| Formula | Space group | Case | Method | Remark | Result | experimental value |
|---|---|---|---|---|---|---|
| SrCaMo2O8 | I-4, no. 82 | - | DFT-LDA | - | K0 90 GPa | - |
| Ru4RhAl5 | P4/m, no. 83 | (110) surface, 9.4 Å film | r²SCAN | - | work function φ 4.17 eV | - |
| MgRuGa | Amm2, no. 38 | (100) surface, 10.5 Å film | HISS | - | calculated bandgap energy 0.00 eV | - |
| Hf3C2N | P-3m1 | - | r²SCAN | - | a 3.258 angstrom; lattice parameter c 7.978 angstrom | - |
| Mn | P6_3/mmc, no. 194 | - | MEAM (force field) | - | V/N 12.5 A^3/atom | Mn (I-43m): volume 12.21 Å³/atom (298 K, diffraction) |
| CsRbScAgF6 | R3, no. 146 | - | GGA-PBEsol | - | Debye temperature (elastic) 210.2 K | - |
| Rb3LaCl6 | C2/m, no. 12 | - | HSE | - | E_f -2.32 eV/atom | - |
| MoReS4 | Pm, no. 6 | two-dimensional structure, 2 layers | rev-vdW-DF2 | doubtful: the gap is so narrow that the bands may be inverted | effective mass of electrons 1.13 mₑ | - |
| MoN | P63/mmc | - | r²SCAN | - | a 2.850 angstrom; lattice parameter c 11.41 angstrom | - |
| Cd2STe | P3m1, no. 156 | neutral Te antisite on the Cd site (site 4 of 6), 36-atom cell | MS2 | - | calculated largest eigenvalue gap in the neighborhood of the Fermi level 0.539 eV; calculated occupied-unoccupied gap 0.539 eV | - |
| IrCoPbO6 | P312 | neutral O interstitial, 27-atom cell | DFT-LDA | - | DOS within ~0.4 eV of EF 0.705 states/eV per atom; spin polarisation in the vicinity of the Fermi level -0.77 %; maximum site-projected spin moment 0.099 μ_B | - |
| Cd2SnBr6 | C2/m, no. 12 | neutral Sn antisite on the Cd site, 36-atom cell, from the pure elements | HSE06+D3(BJ) | doubtful: it includes the strain energy of another functional's geometry | E_f 0.63 eV | - |
| Sr2AgAuO4 | C2/m, no. 12 | neutral interstitial O, 24-atom cell | GGA-PBEsol | - | calculated largest eigenvalue gap in the neighborhood of the Fermi level 0.745 eV; calculated occupied-unoccupied gap 0.230 eV | - |
| Mn2SSe2 | R-3m, no. 166 | two-dimensional structure, 2 layers | DFT-LDA | - | energy of cleavage 0.39 J/m^2 | - |
| Pd4AuSn | C2/m, no. 12 | (110) surface, 10.7 Å film | r²SCAN | - | surface energy γ 1.49 J/m^2 | - |
| CaGeO3 perovskite | Pnma, no. 62 | (001) surface, 10.5 Å film | HISS | - | CBM depth below vacuum 3.85 eV | - |
| In4GaP5 | I-4m2, no. 119 | - | r2SCAN+D3(BJ) | - | effective mass of electrons 0.09 mₑ | - |
| HfZrMoZn | P4mm, no. 99 | (110) surface, 4.8 Å film | r²SCAN | - | work function φ 4.16 eV | - |
| In3Ga3STe5 | - | two-dimensional structure | HSE | doubtful | IP 5.66 eV | - |
| NbNiAs | Pnma | (001) surface, 14.4 Å film | HSE | - | work function φ 4.04 eV | - |
| Ti3Fe2Al | P4/mmm, no. 123 | - | GGA-PBEsol | - | E_f -0.40 eV/atom | - |
| TiPdZn2 | F-43m, no. 216 | - | GGA-PBEsol | - | c44 87.37 GPa; ν (Hill average) 0.385 | - |
| Lu2S2Te | Immm, no. 71 | (010) surface, 7.8 Å film | r²SCAN | - | IP 5.63 eV | - |
| SiTe | Cmc21 | sheet, 3 layers | rVV10 | - | CBM depth below vacuum 4.36 eV | - |